{"compound": "intermetallic TaW6", "space_group": "Fmmm, orthorhombic", "method": "SevenNet-l3i5 (machine-learned potential)", "remark": "without LO-TO splitting", "highest zone-center phonon frequency [cm⁻¹]": 191}
{"compound": "L12 Cu3Pd", "system": "(111)-plane biaxial strain: +2%, cell clamped out of plane", "method": "MEAM (force field)", "remark": "without LO-TO splitting", "highest zone-center phonon frequency [cm⁻¹]": 191}
{"compound": "TlCu3HfSe4", "space_group": "P-43m", "method": "MACE-MPA-0 (machine-learned potential)", "remark": "without LO-TO splitting", "highest zone-center phonon frequency [cm⁻¹]": 262}
{"compound": "CsCl-type AlRu", "method": "PBEsol", "remark": "without LO-TO splitting", "highest zone-center phonon frequency [cm⁻¹]": 321}
{"compound": "InGaAlN3", "space_group": "Cm", "method": "r²SCAN", "remark": "without LO-TO splitting", "highest zone-center phonon frequency [cm⁻¹]": 706}
{"compound": "rutile GeO2", "experiment": "highest zone-centre phonon = 870 cm⁻¹ (rutile, single crystal, B2g, Raman)", "method": "rigid-ion Morse (force field)", "remark": "without LO-TO splitting", "highest zone-center phonon frequency [cm⁻¹]": 974}
{"compound": "Pb2GeSi", "space_group": "C222, orthorhombic", "method": "PET-MAD-S 1.6 (machine-learned potential)", "remark": "without LO-TO splitting", "highest zone-center phonon frequency [cm⁻¹]": 209}
{"compound": "double perovskite MoZnBa2O6", "experiment": "highest zone-centre phonon = 785 cm⁻¹ (powder, Raman)", "method": "r²SCAN", "remark": "without LO-TO splitting", "highest zone-center phonon frequency [cm⁻¹]": 780}
{"compound": "Sn3N4 (tin nitride)", "space_group": "P31c, trigonal", "method": "PBE", "remark": "without LO-TO splitting", "highest zone-center phonon frequency [cm⁻¹]": 728}
{"compound": "Na2CoGaO4", "space_group": "C2/m", "system": "+0.8% uniaxial strain along [010]", "method": "PBEsol", "remark": "without LO-TO splitting", "highest zone-center phonon frequency [cm⁻¹]": 563}
{"compound": "Mg2ZnO3", "space_group": "P-3m1", "system": "+2% biaxial strain in the (0001) plane", "method": "LDA", "remark": "without LO-TO splitting", "highest zone-center phonon frequency [cm⁻¹]": 612}
{"compound": "InGa3B2P6", "space_group": "P-4m2", "method": "PET-OMAD-S (machine-learned potential)", "remark": "without LO-TO splitting", "highest zone-center phonon frequency [cm⁻¹]": 638}
{"compound": "HfTiO4", "space_group": "I-4m2", "method": "SevenNet-0 (machine-learned potential)", "remark": "without LO-TO splitting", "highest zone-center phonon frequency [cm⁻¹]": 621}
{"compound": "Sn2SSe", "space_group": "R-3m, rhombohedral", "method": "MACE-MPA-0 (machine-learned potential)", "remark": "without LO-TO splitting", "highest zone-center phonon frequency [cm⁻¹]": 181}
{"compound": "β-HgS", "space_group": "F-43m, cubic", "experiment": "HgS (F-43m): highest zone-centre phonon = 177 cm⁻¹ (film, optical spectra)", "method": "LDA", "remark": "without LO-TO splitting", "highest zone-center phonon frequency [cm⁻¹]": 185}
{"compound": "Mg2ZrTiS6 (magnesium zirconium titanium sulfide)", "space_group": "R3, rhombohedral", "system": "-3% uniaxial strain parallel to [11-20]", "method": "PET-OMAD-S (machine-learned potential)", "remark": "without LO-TO splitting", "highest zone-center phonon frequency [cm⁻¹]": 358}
{"compound": "hexagonal-diamond Ge", "system": "(0001)-plane biaxial strain: +3.6%, cell clamped out of plane", "experiment": "unstrained Ge (4-layer polytype, P63/mmc): highest zone-centre phonon = 299 cm⁻¹ (powder, Raman)", "method": "LAK", "remark": "without LO-TO splitting", "highest zone-center phonon frequency [cm⁻¹]": 268}
{"compound": "Mo2Ti3N5", "space_group": "Immm", "method": "PET-OMat-S (machine-learned potential)", "remark": "without LO-TO splitting", "highest zone-center phonon frequency [cm⁻¹]": 648}
{"compound": "PdPt2Ni9", "space_group": "P4/mmm", "method": "PET-OMat-S (machine-learned potential)", "remark": "without LO-TO splitting", "highest zone-center phonon frequency [cm⁻¹]": 259}
{"compound": "intermetallic Mn2Fe3Pt4Ni3", "space_group": "Amm2, orthorhombic", "method": "MACE-MPA-0 (machine-learned potential)", "remark": "without LO-TO splitting", "highest zone-center phonon frequency [cm⁻¹]": 228}
{"compound": "intermetallic Ag3Zn", "space_group": "Pm-3m, cubic", "method": "SevenNet-l3i5 (machine-learned potential)", "remark": "without LO-TO splitting", "highest zone-center phonon frequency [cm⁻¹]": 151}
{"compound": "wurtzite SiGe", "system": "under biaxial strain of +0.8% in the (10-10) plane", "experiment": "Si0.5Ge0.5 (diamond-type random alloy, Fd-3m): highest zone-centre phonon = 490 cm⁻¹ (film, 300 K, Raman scattering)", "method": "GFN1-xTB (tight binding)", "remark": "without LO-TO splitting", "highest zone-center phonon frequency [cm⁻¹]": 329}
{"compound": "InGaN2 (indium gallium nitride)", "space_group": "R-3m, rhombohedral", "system": "P = 16 GPa", "method": "PBE+D4", "remark": "without LO-TO splitting", "highest zone-center phonon frequency [cm⁻¹]": 630}
{"compound": "MnVAsSb", "space_group": "P3m1", "method": "SevenNet-l3i5 (machine-learned potential)", "remark": "without LO-TO splitting", "highest zone-center phonon frequency [cm⁻¹]": 219}